Sc3GaC [Pm-3m] was studied in r2SCAN, where its net magnetization equals 0.00 μB/atom.

The (110) surface of DyV2Ga4 [I4/mmm] was studied in r2SCAN, where its specific surface energy equals 1.46 J/m².

Li4FeSbO6 [C2] was studied in r2SCAN+U, where its shear modulus G equals 66 GPa and its elastic modulus equals 164 GPa.

FeIr5 [Cmmm] was studied in r2SCAN+rVV10, where its calculated E_gap equals 0.00 eV.

Ni2SiO4 [Fd-3m] was studied in r2SCANh, where its band gap calculated with the r2SCANh hybrid functional equals 4.30 eV and its Eg,dir − Eg (r2SCANh) equals 0.03 eV.

Within r2SCAN, the (101) face of MgHf2N3 [Pnma] is found to have a specific surface energy of 1.76 J/m².

inverse trirutile V2WO6 was studied in HSE06, where its Heyd–Scuseria–Ernzerhof (HSE06) bulk modulus B equals 231 GPa, its elastic shear modulus μ at the HSE06 level equals 109 GPa and its elastic modulus E at the HSE06 level equals 282 GPa.

TiP [I41md] was studied in r2SCAN, where its shear modulus G equals 84.5 GPa and its elastic modulus equals 210 GPa.

Within the RPA on formation and cohesion (on r2SCAN's orbitals), chalcopyrite CuBS2 is found to have a cohesive energy in the random-phase approximation of 4.07 eV per atom and an ACFDT-RPA formation energy of -0.49 eV per atom.

YIn3Se6 [R3] was studied in r2SCAN, where its net magnetization equals 0.00 μB/atom.

Within the RPA on formation and cohesion (on r2SCAN's orbitals), AlPO4 [P21] is found to have a cohesive energy in the random-phase approximation of 5.59 eV per atom and an ACFDT-RPA formation energy of -2.86 eV per atom. In experiments on AlPO4 (phase not stated), the formation enthalpy is -1733.8 kJ/mol (single crystal, 298 K).

Within r2SCAN, the (012) face of HgIn2Te2 [P21/m] is found to have a specific surface energy of 0.24 J/m².

Mn2VGa [Fm-3m] was studied in PBEsol+DMFT at 600 K with a fixed double counting, where its share of the density of states projected onto magnetic ions at the poorer gap edge in dynamical mean-field theory (0 if there is no gap or a wide band sets it) equals 0.00 %.

Within r2SCAN, Ti6GaC3 [P21/m] is found to have an E_f of -0.72 eV per atom.

YSb3Te6 [P21/m] was studied in derived from G0W0 from HSE06, where its band gap increase from HSE06 to G0W0 equals 0.16 eV.

Zr2Ir3Si5 [Ibam] was studied in HSE06, where its calculated E_gap equals 0.00 eV.

Tl2TeBr4 [I4/mmm] was studied in AFQMC on cohesion (against r2SCAN+rVV10), where its auxiliary-field quantum Monte Carlo correction to the cohesive energy equals -0.03 eV per atom.

Within r2SCAN, Zr2Co5AlB2 [P4/mbm] is found to have a bulk modulus K of 204 GPa.

Within r2SCAN+rVV10, the (10-2) surface of Rb3BS3 [P21/c] is found to have a specific surface energy of 0.22 J/m².

Y2TiWO8 [C2] (gap: HSE06, wavelength: 589, thickness: 500) was studied in r2SCAN with independent particles and HSE06's gap, at long wavelengths, where its independent-particle refractive index in the long-wavelength limit equals 2.12 and its IPA birefringence Δn(0) in the static limit equals 0.114.

TaFeB3 [Cmcm] was studied in r2SCAN, where its largest atomic magnetic moment equals 1.70 Bohr magnetons, its saturation magnetic polarisation Js equals 0.00 T, its spin polarization ratio at the Fermi energy (absolute value) equals 0.00 % and its lowest energy among non-FM spin configurations, referenced to FM equals -61 meV per magnetic atom.

BaSr2AlO4F [I4/mcm] was studied in diffusion Monte Carlo on cohesion (with LDA's fixed nodes, against r2SCAN), where its cohesive energy correction ΔE_coh from diffusion quantum Monte Carlo equals -0.11 eV per atom.

Within r2SCAN, Cr3Rh3S8 [P-1] is found to have an average volume per atom of 16.4 Å³ per atom.

UO2 [Fm-3m] was studied in r2SCAN, where its largest atomic magnetic moment equals 1.66 Bohr magnetons, its saturation magnetic polarisation Js equals 0.00 T and its lowest energy among non-FM spin configurations, referenced to FM equals -8 meV per magnetic atom. When UO2 (Fm-3m) is measured, the ordered moment is 1.8 μB (for U, neutron diffraction).

Within r2SCAN, clinoenstatite (MgSiO3) [P21/c] is found to have an average volume per atom of 10.6 Å³ per atom. Experiment gives it a volume of 10.45 Å³/atom (diffraction).

Er2Os3Ir [P63/mmc] was studied in r2SCAN (remark: 4f levels left out), where its calculated E_gap equals 0.00 eV.

Within r2SCAN+DMFT at 600 K with a fixed double counting, paramagnetic, VNiSi [Pnma] is found to have an energy gap from paramagnetic DMFT of 0.0 eV, a DMFT mass enhancement 1/Z of 1.36, a DMFT electronic specific heat coefficient per formula unit of 7.3 mJ/(mol K²), a maximum instantaneous local moment along a single axis (DMFT) of 1.91 Bohr magnetons and a maximum persistent local moment μ_loc (one Cartesian component, paramagnetic DMFT) of 0.35 Bohr magnetons.

Within r2SCAN, Hf2Pt3Cu [P4mm] is found to have a density ρ of 16.77 g/cc, an energy relative to competing phases of 23 meV per atom, a cohesive energy (E_coh) of 6.64 eV per atom and an electronic DOS g(EF) of 0.29 per eV per atom.

The (211) face of triclinic CaSi2O5 was studied in r2SCAN, where its specific surface energy equals 0.77 J/m².

Ca4CdO5 [C2/m] was studied in r2SCAN, where its density ρ equals 4.31 g/cc, its energy relative to competing phases equals 0 meV per atom and its cohesive energy (E_coh) equals 5.20 eV per atom.

Within r2SCAN+rVV10, the (11-2) surface of As4Se4 [P21/c] is found to have a specific surface energy of 0.20 J/m².

Within r2SCAN, Fe2CuGe2 [Pmma] is found to have an energy gain ΔE of the spin-spiral (SS) state vs. the lowest collinear state of 0.0 meV per magnetic atom, a turn angle per unit length of the magnetic spiral of 0 ° per nm, a deviation from collinearity of the nearest mutually rotated spins in the spin spiral of 0.00 ° and a fraction of the spin-twist energy cost canceled by competing exchange interactions of 5 %.